{"compound": "rhombohedral COTe", "space_group": "R3m", "method": "DD-PBE0", "calculated Eg^dir [eV]": 5.571}
{"compound": "WMo2ReS8", "system": "atomically thin sheet", "method": "DFT-r2SCAN", "density of states within about 0.2 eV of the Fermi energy [states/eV per atom]": 0.271}
{"compound": "monoclinic C13H11Br2N2Sb", "space_group": "Cm", "system": "biaxially strained by +1% in the (001) plane", "method": "DFT-HSE06", "calculated band gap [eV]": 3.00}
{"compound": "tetragonal GeTiO3", "space_group": "I4/m", "method": "DFT-r2SCAN", "formation energy from the elements [eV/atom]": -2.41}
{"compound": "trigonal Hf5W4", "space_group": "P-3m1", "method": "DFT-PBEsol", "formation energy from the elements [eV/atom]": 0.11}
{"compound": "tetragonal Zr2MnPt9", "space_group": "P4/mmm", "method": "rSCAN", "density of states within about 0.4 eV of the Fermi energy [states/eV per atom]": 0.513, "spin polarization near the Fermi level [%]": 9.88, "maximum atom-resolved spin moment [Bohr magnetons]": 4.169}
{"compound": "Y4As3P", "space_group": "Pm-3m", "system": "on the lattice of Pu4As3P", "method": "DFT-HSE06", "calculated band gap [eV]": 0.00}
{"compound": "triclinic C20H17ClN2O4", "space_group": "P1", "system": "at 8 gigapascals", "method": "HSE06+D3", "calculated Eg^dir [eV]": 3.930, "hole effective mass (harmonic mean over directions) [m_0]": 2.033}
{"compound": "tetragonal Pd3Al", "space_group": "I4/mmm", "method": "DFT-HSE06", "density of states within about 0.2 eV of the Fermi energy [states/eV per atom]": 0.293, "mean Fermi speed [10⁵ m/s]": 8.421}
{"compound": "trigonal ordered Ta0.5Nb0.5C", "space_group": "P-3m1", "system": "at 12 gigapascals", "method": "DFT-r2SCAN", "volume change [%]": -4.215}
{"compound": "MoNi8", "space_group": "I4/mmm", "method": "DFT-PBEsol", "density of states within about 0.2 eV of the Fermi energy [states/eV per atom]": 1.255}
{"compound": "trigonal Ge3Si2C", "space_group": "P3m1", "system": "+1.5% [11-20]/[0001] shear strain", "method": "DFT-PBEsol", "density of states within about 0.2 eV of the Fermi energy [states/eV per atom]": 0.139, "ΔE vs. the undeformed cell [meV atom⁻¹]": 0.654, "shear stress component [GPa]": 0.779}
{"compound": "Sc2GeSe4", "space_group": "P1", "system": "P1 order with 50% unlike pairs", "method": "DFT-r2SCAN", "average volume per atom [Å³/atom]": 24.4}
{"compound": "Mn2Hg5Ga", "space_group": "Pbam", "method": "MS0", "remark": "not the ground state", "net magnetization [Bohr magnetons per atom]": 0.00}
{"compound": "cubic GaN", "system": "uniaxially strained by -1.6% along [110]", "method": "DFT-PBEsol", "remark": "without LO-TO splitting", "highest Γ-point phonon frequency [1/cm]": 548, "experimental value": "unstrained GaN (F-43m): highest zone-centre phonon = 552 cm⁻¹"}
{"compound": "tetragonal AgHg2GaTe4", "space_group": "I-4", "method": "DFT-HSE06", "calculated Eg^dir [eV]": 0.459}